Computed values

Within r2SCAN+D4, Li8SF6 (space group R-3, rhombohedral) (remark: doubtful) is found to have a hole conductivity effective mass (directional harmonic mean) of 6.316 m₀.
Au2InSb (space group R-3m, rhombohedral) (+0.8% [1-100] uniaxial strain) was studied in DFT (r2SCAN), where its mean transverse strain ε_trans equals -0.373 %.
Al5InP6 (space group P3m1, trigonal) was studied in DFT (PBEsol), where its static relative permittivity equals 11.
Experimentally, GaN (wurtzite, P63mc) has a band gap of 3.51 eV (2 K). Within hybrid DFT (HSE06), GaN (space group P42/mnm, tetragonal) is found to have a computed direct gap E_g,dir of 3.193 eV.
As measured, unstrained TaLuO4 (phase not stated) has a density of 9.75 g/cm³. Within DFT (r2SCAN), fergusonite TaLuO4 (space group C2/c, monoclinic) ((001) plane strained biaxially by -2.4%) is found to have an a-axis lattice constant of 6.751 Å, a lattice parameter b of 10.57 Å, a unit-cell edge length c of 5.032 Å, a density of 10.09 g/cm³, a mean nearest-neighbour distance of 1.952 Å and a shortest O–neighbor distance in the first coordination shell of 1.856 Å.
PtPdNa4Se4 (space group Cm, monoclinic) was studied in DFT (r2SCAN), where its mean electronic dielectric constant ε_∞ equals 6.977 and its directionally averaged long-wavelength refractive index equals 2.641.
Within hybrid DFT (HSE06), Cr3N2 (space group R-3m, rhombohedral) is found to have a formation energy from the elements of 0.2 eV per atom.
SrAg4P2 (space group R-3m, rhombohedral) was studied in hybrid DFT (HSE06), where its formation energy from the elements equals -0.3 eV per atom.
Ba4As2HBr (space group R-3m, rhombohedral) was studied in DFT (PBEsol), where its c33 equals 14.92 GPa, its c44 equals 20.76 GPa, its Poisson's ratio (Hill) equals 0.233, its polycrystalline longitudinal sound velocity equals 2.754 km/s, its polycrystalline transverse sound velocity equals 1.625 km/s and its Debye characteristic temperature from elastic data equals 166.7 K.
Within WC, Lu3AuO6 (space group P-1) (remark: doubtful) is found to have a hole conductivity effective mass (directional harmonic mean) of 1.669 m₀.
Ba2Sb2O2Te3 (space group C2/m, monoclinic) was studied in DFT (LDA), where its hole conductivity effective mass (directional harmonic mean) equals 0.246 m₀.
GaAgZr (space group Amm2, orthorhombic) was studied in r2SCAN+SOC, where its volume equals 18 Å3/atom.